Compound, Space group, System, Theory, Remark, Result, measured
MgCdSe2, P3m1, "P3m1 ordered phase, 38% dissimilar pairs", PET-OMat-S (machine-learned potential), -, formation energy from the elements -0.94 eV atom⁻¹, -
GeSiO4, C2, pressure: 3 GPa, DFT (LDA), -, atomic volume 13.4 Å^3/atom, -
AlPb2TaO6, Pmm2, lattice fixed to that of ScPb2TaO6, mBJ, doubtful, direction-averaged hole mass mh (harmonic mean) 0.861 m_e, -
wurtzite SiGe, P63mc, -, DFT (r2SCAN), -, arithmetic mean of the Voigt and Reuss shear moduli 62.71 GPa; VRH Young's modulus 150.9 GPa; single-crystal elastic constant C11 178.3 GPa; single-crystal elastic constant C12 45.51 GPa; single-crystal elastic constant C13 27.78 GPa, -
ScAl3N4, Pm-3m, pressure: 12 GPa, DFT (r2SCAN), -, static dielectric constant ε0 27.4, "Al0.75Sc0.25N (wurtzite, P63mc): static permittivity 12.5 (film, along c, impedance spectroscopy)"
Na2MgSn, P63/mmc, uniaxial strain ∥ [0001]: +1%, DFT (PBEsol), -, lowest ω_opt(Γ) (< 0 if imaginary) 47.79 cm⁻¹, -
alpha-nickel sulphide, P63/mmc, "under biaxial strain of +3.6% in the (0001) plane, other dimensions fixed", DFT (r2SCAN), -, lowest ω_opt(Γ) (< 0 if imaginary) 52.41 cm⁻¹, -
Au2IBr, I41md, -, PBE+D3(BJ), -, D_calc 8.082 g/cm³; average distance from each atom to its closest neighbor 2.476 Å; cell parameter a 7.214 Å; unit-cell parameter c 9.488 Å; mean bond length between the I site and its 2 nearest neighbours 2.562 Å, -